Simulation summary

Q: What does sX-LDA give for a phosphorus-for-copper substitution (P_{Cu}) in 2H delafossite CuYO2 (1 of 8 replaced)?
A: The calculated widest gap near the Fermi level is 1.857 eV, the calculated gap between filled and empty levels is 1.857 eV, the net spin moment of the cell is 2 μB and the largest spin moment on one atom is 0.703 μB.
Experiment gives undoped CuYO2 (phase not stated) an optical gap of 3.5 eV.

Task: estimate the DFT (r2SCAN) result for monoclinic Zn2SSe (space group Pm, monoclinic).
Answer: calculated widest gap near the Fermi level 2.095 eV and calculated gap between filled and empty levels 2.095 eV

Task: estimate the hybrid DFT (HSE06) result for a neutral titanium vacancy defect (v_{Ti}) in a sheet of Ti3ZrSe8 (36-atom simulation cell) (remark: doubtful: a hybrid seldom loses a moment, so this one has probably kept a false state from its start).
Answer: calculated widest gap near the Fermi level 0.447 eV, net spin moment of the cell 0.000 μB and largest spin moment on one atom 0.000 μB

Q: What does hybrid DFT (HSE06) give for a lead-for-silicon substitution (Pb_{Si}) in chalcopyrite magnesium silicon phosphide (space group I-42d, tetragonal) (1 of 10 replaced)?
A: The calculated widest gap near the Fermi level is 2.077 eV and the calculated gap between filled and empty levels is 2.077 eV.
In experiments on undoped MgSiP2 (chalcopyrite, I-42d), the band gap is 2.03 eV.

Task: estimate the hybrid DFT (HSE06) result for B substituting for Ga (site 4 of 4) in Ga4Al3N7 (space group Cm) (1 in 8).
Answer: calculated widest gap near the Fermi level 4.171 eV and calculated gap between filled and empty levels 4.171 eV

Task: estimate the BEEF-vdW result for anti-ReO3 copper nitride.
Answer: calculated widest gap near the Fermi level 0.530 eV and calculated gap between filled and empty levels 0.530 eV
Experimentally, it has a band gap of 1.75 eV.

Task: estimate the hybrid DFT (HSE06) result for triclinic Al3InB2As6 (space group P1, triclinic).
Answer: calculated widest gap near the Fermi level 0.635 eV and calculated gap between filled and empty levels 0.635 eV

Task: estimate the RS-DDH result for rhombohedral InGaZnO4 (IGZO) (space group R3m, rhombohedral).
Answer: calculated widest gap near the Fermi level 3.672 eV and calculated gap between filled and empty levels 3.672 eV
As measured, InGaZnO4 (R-3m) has a band gap of 3.27 eV (powder, optical gap).

Q: What does HLE16 give for Zn2SnSe4 (space group P-42m)?
A: The calculated widest gap near the Fermi level is 1.105 eV and the calculated gap between filled and empty levels is 1.105 eV.

Q: What does HSE06+D3(BJ) give for a neutral gold vacancy defect (v_{Au}) in monoclinic AuAgS (space group P2_1/m, monoclinic) (36-atom simulation cell)?
A: The calculated widest gap near the Fermi level is 1.443 eV and the calculated gap between filled and empty levels is 0.000 eV.

Task: estimate the HLE16 result for a neutral zirconium vacancy defect (v_{Zr}) (8-fold site) in tetragonal TiZr3O8 (space group I-42m, tetragonal) (24-atom simulation cell).
Answer: calculated widest gap near the Fermi level 1.472 eV and calculated gap between filled and empty levels 0.000 eV

Task: estimate the DFT-PBEsol result for Sc substituting for La (4-fold site) in La3NbO7 (space group Cmcm) (1 in 12).
Answer: calculated widest gap near the Fermi level 2.802 eV and calculated gap between filled and empty levels 2.802 eV
In the lab, undoped La3NbO7 (phase not stated) shows a band gap of 3.9 eV (powder).

Task: estimate the hybrid DFT (HSE06) result for a carbon-for-nitrogen substitution (C_{N}) (next to 1 Al, 1 In and 4 Sc) in orthorhombic AlIn2Sc5N8 (space group C222, orthorhombic) (1 of 16 replaced).
Answer: calculated widest gap near the Fermi level 1.678 eV and calculated gap between filled and empty levels 0.000 eV

Task: estimate the hybrid DFT (HSE06) result for Cs4SSe (space group R-3m).
Answer: calculated widest gap near the Fermi level 2.734 eV and calculated gap between filled and empty levels 2.734 eV

Q: What does hybrid DFT (HSE06) give for tetragonal SnMnTl2Te4 (space group I-42m, tetragonal) (remark: not the ground state)?
A: The calculated widest gap near the Fermi level is 0.979 eV, the calculated gap between filled and empty levels is 0.979 eV and the largest spin moment on one atom is 4.650 μB.

Q: What does SG4 give for a thallium-for-mercury substitution (Tl_{Hg}) in trigonal AlHgSCl (space group P3m1, trigonal) (1 of 9 replaced)?
A: The calculated widest gap near the Fermi level is 1.185 eV and the calculated gap between filled and empty levels is 0.000 eV.